Simulation summary

Q: What does r2SCAN meta-GGA give for ZrTaS2Te2 [No. 156]?
A: The density of states within about 0.2 eV of the Fermi level is 0.546 states/eV per atom.

Task: estimate the DFT (PBEsol) result for BiS2 [No. 12] (at a pressure of 1 GPa).
Answer: computed band gap 0.87 eV
In experiments on BiS2 (C2/m) at ambient pressure, the optical gap is 1.1 eV (at an unstated temperature, by UV-Vis-NIR spectroscopy).

Task: estimate the SevenNet-0+D3(BJ) (machine-learned potential) result for NaAlSiO4 [No. 82].
Answer: shear modulus (Hill average) 32.24 GPa, Young's modulus (Hill average) 81.69 GPa, elastic constant C11 105.4 GPa, elastic constant C12 25.83 GPa, elastic constant C13 44.50 GPa and elastic constant C33 85.19 GPa
As measured, NaAlSiO4 (nepheline, P63) has a shear modulus of 28.2 GPa (natural mineral, Southeast Tuva) and a Young's modulus of 77.4 GPa (natural mineral, Vishnevya Mts).

Q: What does mBEEF give for Pb2SnZnTe4 [P4/mmm] (at 2 GPa)?
A: The density of states within about 0.2 eV of the Fermi level is 0.176 states/eV per atom.

Task: estimate the r2SCAN meta-GGA result for CsSnH [No. 11].
Answer: formation energy -0.29 eV/atom

Task: estimate the DFT-LDA result for HfTaSi4C6 [No. 8].
Answer: density of states within about 0.4 eV of the Fermi level 0.277 states/eV per atom

Task: estimate the HSE06 hybrid DFT result for SrAgCl6 [No. 166].
Answer: density of states within about 0.2 eV of the Fermi level 0.192 states/eV per atom

Q: What does r2SCAN meta-GGA give for Nb2Ta3Mo4 [No. 164]?
A: The density is 12.22 g/cm³, the mean distance to the nearest neighbour is 2.737 Å, the lattice constant a is 4.561 Å, the lattice constant c is 8.389 Å and the mean distance from the Ta site to its first shell of neighbours is 2.946 Å.

Q: What does r2SCAN-L give for Cr4Fe [I4/m]?
A: The net magnetic moment is 0.42 μB/atom.

Task: estimate the PBEsol+DMFT result for MgFe2O3 [No. 12].
Answer: largest lasting moment of a d shell in the paramagnet 3.847 μB and largest instantaneous moment of a d shell 3.868 μB

Q: What does HSE06 hybrid DFT give for Cu3IrGa8 [No. 221]?
A: The formation energy is -0.18 eV/atom.

Task: estimate the DFT (PBEsol) result for IrAlO4 [No. 59].
Answer: volume 9.8 Å³/atom